| Crystal | Symmetry | Method | Worst-case Pourbaix instability ΔG_pbx normalised per manganese atom (pH = 14, E = 0.6 to 1.5 V) [eV] |
|---|---|---|---|
| ilmenite-type NiMnO3 | R-3 | derived from a Pourbaix diagram (r2SCAN+rVV10, with tabulated energies of ions and oxides) | 0.75 |
| 2H-BaMnO3 | P6_3/mmc, hexagonal | derived from a Pourbaix diagram (r2SCAN+rVV10, with tabulated energies of ions and oxides) | 0.65 |